DFT results

Compound & Symmetry & Case & Theory & Remark & Highest spin magnetic moment among all atomic sites [μ_B] & experimental value \\
\hline
(110)-oriented cubic TaMnFeSn surface & F-43m & 10.7 Å thin film & r2SCAN meta-GGA & - & 3.782 & - \\
CoPtF6 & P-31c & - & DFT-LDA & - & 2.582 & - \\
Sr3Fe2GaO9 & P-3m1 & - & HISS & - & 3.463 & - \\
(110)-oriented tetragonal MnFe$_3$CoNi surface & P4mm & 6.9 Å thin film & DFT (PBEsol) & doubtful & 3.184 & - \\
(100)-oriented tetragonal Fr$_2$MoOCl$_5$ surface & I4mm & 10.9 Å thin film & DFT (PBEsol) & - & 0.442 & - \\
trigonal Ho$_2$CN$_2$O$_2$ & P-3m1 & - & r2SCAN meta-GGA & - & 3.927 & - \\
Fe$_4$Pd$_4$Ni$_5$ & - & (100) slab, thickness t ≈ 9 Å (ordered-cell indices) & HISS & - & 3.501 & - \\
monoclinic zinc molybdate (ZnMoO$_4$) & P2/c & Ge$_{\mathrm{O}}$ defect (2-fold site), 6.25% Ge doping & DFT (PBEsol) & doubtful: differences from other cells or methods may come from unequal k-meshes, smearings or other settings & 0.922 & - \\
(010)-oriented orthorhombic MgVO$_3$ surface & Cmcm & 20.3 Å thin film & DFT (PBEsol) & - & 0.781 & - \\
La2CoNiO6 & R-3 & - & SOGGA & doubtful: the moment doesn't fit the electron count, so bands are partly filled on this k-mesh & 1.080 & - \\
CrF5 & C2/c & - & rVV10 & - & 0.827 & - \\
DyRh2Si2 & I4/mmm & - & DFT (PBEsol) & - & 4.726 & ordered moment = 9.9 μB (for Dy, neutron powder diffraction) \\